First-principles data

K2FeF5 in C2/m | r²SCAN+U | atomic volume 15 A^3/atom [experiment: volume 15.10 Å³/atom (296 K, diffraction)]
Rb3Mn2F9 in C2 | r²SCAN+U+rVV10 | mass density 4.04 g cm⁻³ | formation energy ΔE_cp relative to the most competing phases 54 meV atom⁻¹
Ba2RaCl6 in I4/mmm | r²SCAN0 | calculated smallest direct gap 7.84 eV | mass density 3.91 g cm⁻³ | formation energy ΔE_cp relative to the most competing phases 2 meV atom⁻¹
Fe2CuNaSe4 in Cm | r²SCAN+rVV10 | mass density 4.46 g cm⁻³ | formation energy ΔE_cp relative to the most competing phases 35 meV atom⁻¹ | cohesive energy per atom 3.76 eV atom⁻¹
Ba2BO6N in Pmn21 | r2SCAN meta-GGA | atomic volume 16 A^3/atom
AlCoY in Cmcm | DFT (PBE) | formation enthalpy -0.4 eV atom⁻¹
MnNiF4 in P21/c | r²SCAN+U | atomic volume 11 A^3/atom
Hf4Os7As6 in Im-3m | DFT (PBE) | mass density 15.05 g cm⁻³ | formation energy ΔE_cp relative to the most competing phases 169 meV atom⁻¹ | cohesive energy per atom 6.35 eV atom⁻¹ | N(E_F) 0.53 per eV per atom